DFT results

monoclinic ordered GeS₀.₂₅Te₀.₂₅Se₀.₅ in Pm; rVV10; Hill-averaged shear modulus G_H: 13.70 GPa; Hill-averaged Young's modulus: 35.26 GPa; highest Γ-point phonon frequency of the simulation cell: 273.6 1/cm; Hill-averaged Poisson ratio: 0.287
TaMo2ReS8 in Pmm2, neutral S vacancy (site 2 of 4), 24-atom cell, from the pure elements; r²SCAN (remark: doubtful: it includes the strain energy of another functional's geometry); ΔE_f: 3.10 eV
rhombohedral SbAs(112̄0) surface in R3m, 10.1 Å thick film; r²SCAN+D4 (remark: doubtful: it includes the strain energy of another functional's geometry); γ_surf: 0.64 J/m^2
cubic KI(001) surface in Fm3̄m, 18.0 Å thick film; PBEsol; E_vac − E_CBM: 1.95 eV [measured: KI (Fm-3m): electron affinity = 1.2 eV]
trigonal ordered Ge₀.₂₅Sn₀.₅Si₀.₂₅O₂ in P3; MACE-MPA-0+D3(BJ) (machine-learned potential) (remark: doubtful: the cell and its end members may not have kept one structure); formation energy referenced to the P3 phases of GeSi₃O₈ and GeSn₃O₈: 1.883 meV/atom
tetragonal Cu₂NI(100) surface in I4̄m2, 7.1 Å thick film; PET-OMAD-S (machine-learned potential); γ_surf: 0.32 J/m^2
ζ′-SnAu₅; PBEsol (remark: doubtful); electronic DOS in a window of about ±0.4 eV centered on the Fermi energy: 0.257 states/eV per atom
tetragonal ordered Ge₀.₇₅Si₀.₂₅(100) surface in P4̄m2, 5.9 Å slab, dangling bonds saturated with H; PBEsol; ionization energy: 4.61 eV
Ga2NP in P3m1, (11-20) surface, 7.0 Å film; PBEsol; E_vac − E_CBM: 4.24 eV
rock-salt ScN(110) surface, 11.1 Å thick film; AM05; E_vac − E_F: 2.67 eV
zinc-blende CuCl in F-43m, (110) surface, 13.1 Å film; PET-OMat-S (machine-learned potential); γ_surf: -0.08 J/m^2
orthorhombic ordered TiGa₀.₅Al₀.₅(110) surface in Pmmm, 4.6 Å thick film; PBE; E_vac − E_F: 4.07 eV
wurtzite BP; PBEsol; calculated band gap: 0.83 eV [measured: BP (F-43m): band gap = 2.2 eV (powder, optical spectroscopy)]
cubic MnCo in Pm3̄m; PBE; calculated band gap: 0.00 eV
Hf3C2N in C2/m; r²SCAN+rVV10 (remark: doubtful: it includes the strain energy of another functional's geometry); E_f: -1.55 eV per atom
alpha-CdSO₄(100) surface, 9.9 Å thick film; PBE; ⟨d_NN⟩: 1.622 Å; separation of the film's two opposite outermost atomic planes: 8.919 Å; shortest interatomic distance: 1.484 Å
monoclinic Ga₃P₂As(010) surface in Cm, 11.7 Å thick film; PBE+D3(BJ) (remark: doubtful: it includes the strain energy of another functional's geometry); γ_surf: 0.91 J/m^2
Na2Be2O3 in P21/c, Ag substituting for Na, 1 in 8; r²SCAN; substitutional energy: 3.01 eV
wurtzite InSb in P63mc, (10-10) surface, 8.0 Å film; PW91 (remark: doubtful: it includes the strain energy of another functional's geometry); γ_surf: 0.33 J/m^2
tetragonal Au₂Ti in I4/mmm, Ta on the Ti site, 20% Ta substitution; PBEsol; electronic DOS in a window of about ±0.4 eV centered on the Fermi energy: 0.674 states/eV per atom; near-E_F spin polarization: 16.69 %; net spin magnetization integrated over the cell: 1.292 μB; highest spin moment of any atom: 0.246 μB
rhombohedral ZrCdS₃ in R3̄c; PBEsol; E_f: -1.06 eV per atom
byströmite (MgSb₂O₆), neutral Sb-on-Mg antisite, 36 atoms per supercell, pure elements as reference; PBE; ΔE_f: 6.06 eV
ordered Hf₀.₅Zr₀.₅O₂, (010)-oriented film, thickness: approx. 10 Å, indexing: ordered cell, substitution: S for outermost O; PBEsol; calculated band gap: 2.35 eV
trigonal CdSiMoO₆ in P312, neutral Mo self-interstitial, 27-atom host supercell; PBE (remark: doubtful: the moment doesn't fit the electron count, so bands are partly filled on this k-mesh); net spin magnetization integrated over the cell: 2.311 μB; highest spin moment of any atom: 1.717 μB
Li3In in Fm-3m, (110) surface, 9.4 Å film; WC; E_vac − E_F: 3.64 eV
trigonal Sr₂H₃I(112̄0) surface in P3̄m1, 4.2 Å thick film; PBE; separation of the film's two opposite outermost atomic planes: 2.533 Å; shortest interatomic distance: 2.408 Å
orthorhombic Al₂Ni₄CoSi₃ in Amm2; BLYP (remark: doubtful: it includes the strain energy of another functional's geometry); E_f: -0.26 eV per atom
monoclinic PdSeS in P2₁/c, neutral H interstitial, 24-atom host supercell; rVV10; maximum change in position of a host atom: 0.180 Å
B1 ZnO(001) surface, 10.8 Å thick film; PBE; γ_surf: 0.60 J/m^2
AuCd-type PtMo(100) surface, 6.8 Å thick film; PBEsol (remark: doubtful: it includes the strain energy of another functional's geometry); γ_surf: 2.86 J/m^2
rhombohedral ZnGaInO₄ in R3m, Li on the Zn site, 1/4 substitution; LDA; net spin magnetization integrated over the cell: 1 μB; highest spin moment of any atom: 0.163 μB
monoclinic SnPBr in Cm; PBEsol; mean nearest-neighbor distance d_NN(Br): 2.760 Å